Simulation summary

Within MACE-MPA-0 (machine-learned potential), Ge1 Ir3 Si1 Ti1 (P-6m2) is found to have a formation energy of -0.18 eV per atom.
Cd4 S5 Zn1 (R3m) ((0001) biaxial strain, ε = +1.6%) was studied in PET-MAD-S 1.6 (machine-learned potential), where its energy relative to the unstrained cell equals 3.789 meV/atom and its mean in-plane stress, positive in tension equals 1.533 GPa.
Ge1 Si1 Ti1 (P2/c) ((010) biaxial strain, ε = -3%) was studied in DFT (PBEsol), where its density of states within about 0.4 eV of the Fermi level equals 0.371 states/eV per atom, its energy relative to the unstrained cell equals 28.56 meV/atom and its mean in-plane stress, positive in tension equals -11.06 GPa.
Within DFT (r2SCAN), Sn4Zn2S3Se3 (C2/m) (at 3 GPa) is found to have a longest distance from S to its first shell of neighbours of 2.895 Å and a change in volume of -6.210 %.
IF5 (Cmc21) (at 1 GPa) was studied in rev-vdW-DF2, where its volume equals 15.1 Å³ per atom. Experiment gives IF5 (C2/c) at ambient pressure a volume of 15.91 Å³/atom (diffraction).
Within WC, Ba2SrPbTe4 (P2/m) is found to have a volume of 38.1 Å³ per atom.
Be1 Mg1 Mn2 Te4 (R3m) was studied in DFT (r2SCAN) (remark: not the ground state), where its bulk modulus equals 43 GPa.
Within rVV10, C10H7N3 (P-1) ((010) biaxial strain, ε = +1.2%) is found to have an energy relative to the unstrained cell of 0.200 meV/atom and a mean in-plane stress, positive in tension of 0.269 GPa.
Within PBEsol+DMFT, Hf2 S2 Sn1 Te6 Ti1 (P2/m) is found to have a largest lasting moment of a d shell in the paramagnet of 0.133 μB, a largest instantaneous moment of a d shell of 1.479 μB and a mass enhancement of the quasiparticles of 1.060.
Within BEEF-vdW, Co2 Pd3 (Cmmm) is found to have a calculated band gap of 0.00 eV.
Within DFT (r2SCAN), Cu3 Ni1 Pt4 (P4/mmm) (under uniaxial strain of -1.5% in the [100] direction) is found to have a magnetic moment of 0.23 μB per atom.
Mo1 Ni14 V1 (Imm2) was studied in DFT (r2SCAN), where its density of states within about 0.4 eV of the Fermi level equals 1.449 states/eV per atom.
Within DFT (LDA), S1 Se1 Sn1 (Ima2) (ordering with Ima2 symmetry, 71% of pairs unlike) is found to have a volume of 29.1 Å³ per atom.
Within DFT (r2SCAN), Co4 Nb3 Ta1 (P4/mmm) is found to have a formation energy of -0.16 eV per atom.
Sr3Al2O6 (R-3c) was studied in DFT (PBEsol) (remark: doubtful), where its hole mass (harmonic mean over directions) equals 2.361 m_e.
Within DFT (PBEsol), Zn2ScPd3 (P4/mmm) is found to have a formation energy of -0.68 eV per atom.
Au3 S4 Zr1 (P-43m) was studied in MS2, where its volume equals 25.8 Å³ per atom.
In2AlGaP2As2 (Ima2) was studied in DFT (r2SCAN), where its energy relative to the P2 order equals 6.721 meV/atom.
Hf1 Mg1 O4 Sn1 (Imma) was studied in hybrid DFT (HSE06), where its calculated smallest direct gap equals 2.388 eV.
Co1 Mn2 Ni3 W6 (P4mm) was studied in PET-OMat-S (machine-learned potential), where its formation energy equals 0.11 eV per atom.
Within MACE-MPA-0 (machine-learned potential), Sn1 U1 (R-3m) (under uniaxial strain of +1.6% in the [0001] direction) (remark: without LO-TO splitting) is found to have a highest zone-center phonon of 135 cm⁻¹.
In2 Ta3 Te6 (R32) was studied in PET-MAD-S 1.6 (machine-learned potential) (remark: without LO-TO splitting), where its highest zone-center phonon equals 208 cm⁻¹.
Ag2 Br6 W1 (R-3) was studied in rev-vdW-DF2 (remark: doubtful: a missing or small moment may come from starting with too little spin, or none), where its formation energy equals -0.55 eV per atom.
Within DFT (r2SCAN), Ge1 Ni5 (Cmme) (FM ordering) is found to have a volume of 10.9 Å³ per atom.
Mn1 Na2 Se4 Si1 (P-4) ((100) biaxial strain, ε = +1%) was studied in DFT (PBEsol), where its magnetic moment equals 0.00 μB per atom.
Within DFT (r2SCAN), Hg1 Rb2 Se2 (C2/m) (at the lattice parameters of Cs2HgSe2) is found to have an electron effective mass of 0.38 electron masses.
Within HSE03, C1 Fe2 La1 Si2 Y1 (Cm) (under uniaxial strain of -2.4% in the [010] direction) is found to have a volume of 16.1 Å³ per atom.
Co4 Mo1 Ti3 (R-3m) was studied in hybrid DFT (HSE06) (remark: doubtful), where its density of states within about 0.2 eV of the Fermi level equals 0.314 states/eV per atom, its spin polarisation near the Fermi level equals 47.55 % and its largest spin moment on one atom equals 1.730 μB.
In9 Ir2 Sr1 (P6/mmm) ((11-20) biaxial strain, ε = +1.2%) was studied in MACE-MPA-0 (machine-learned potential), where its volume equals 25.2 Å³ per atom.
Within DFT (r2SCAN), N4 Nb2 Ta1 V1 (Pmm2) (6 GPa) (remark: without LO-TO splitting) is found to have a highest zone-center phonon of 679 cm⁻¹.
Within Tersoff (force field), O2 Si1 (P2_12_12_1) is found to have a volume of 15.3 Å³ per atom. Experiment gives O2 Si1 (P212121) a volume of 15.57 Å³/atom (diffraction).
Ge2 Pd3 Ru1 Si2 (P4mm) ((001) biaxial strain, ε = -0.75%) was studied in DFT (PBEsol), where its strain normal to the (001) plane equals 0.697 %.